Simulation summary

A-type Y2O3 (space group P-3m1) was studied in HSE06 hybrid DFT (remark: without LO-TO splitting), where its highest zone-center phonon equals 504 cm⁻¹. When Y2O3 (Ia-3) is measured, the highest zone-centre phonon is 592 cm⁻¹ (powder, Raman).

TaRb2SCl5 (space group I4mm, no. 107) was studied in r2SCAN meta-GGA (remark: without LO-TO splitting), where its highest zone-center phonon equals 474 cm⁻¹.

L10 PtFe (uniaxial strain ∥ [100]: +3%, transverse dimensions constant) was studied in HSE12s (remark: without LO-TO splitting), where its highest zone-center phonon equals 202 cm⁻¹.

B3AlAsSb3 (space group P3m1, no. 156) was studied in PET-OMAD-S (machine-learned potential) (remark: without LO-TO splitting), where its highest zone-center phonon equals 618 cm⁻¹.

Within DFT (PBEsol), AlIn2BSb4 (space group Amm2, no. 38) (remark: without LO-TO splitting) is found to have a highest zone-center phonon of 470 cm⁻¹.

Bi3Ba2 (space group Immm, no. 71) (biaxially strained by -2% in the (001) plane) was studied in r2SCAN meta-GGA (remark: without LO-TO splitting), where its highest zone-center phonon equals 112 cm⁻¹.

GaZn2SrSi (space group I4mm, no. 107) was studied in DFT (PBEsol) (remark: without LO-TO splitting), where its highest zone-center phonon equals 319 cm⁻¹.

Ca4NAsTe (space group Cmcm, no. 63) was studied in PET-OMAD-S (machine-learned potential) (remark: without LO-TO splitting), where its highest zone-center phonon equals 487 cm⁻¹.

Within DFT (PBEsol), VMoTi2N4 (space group P3m1, no. 156) (same cell size and shape as Cr2MoVN4) (remark: without LO-TO splitting) is found to have a highest zone-center phonon of 724 cm⁻¹.

Within DFT (PBEsol), BeHg2MgTe4 (space group P-4m2, no. 115) (remark: without LO-TO splitting) is found to have a highest zone-center phonon of 417 cm⁻¹.

Hg2Be2STe3 (space group Pmm2, no. 25) (biaxially strained by -2% in the (001) plane) was studied in PET-OMAD-S+D3(BJ) (machine-learned potential) (remark: without LO-TO splitting), where its highest zone-center phonon equals 525 cm⁻¹.

PdTiZr (space group I4mm, no. 107) was studied in EAM (force field) (remark: doubtful: it relaxed to a cell whose proportions differ from the given one's by over 8%; without LO-TO splitting), where its highest zone-center phonon equals 222 cm⁻¹.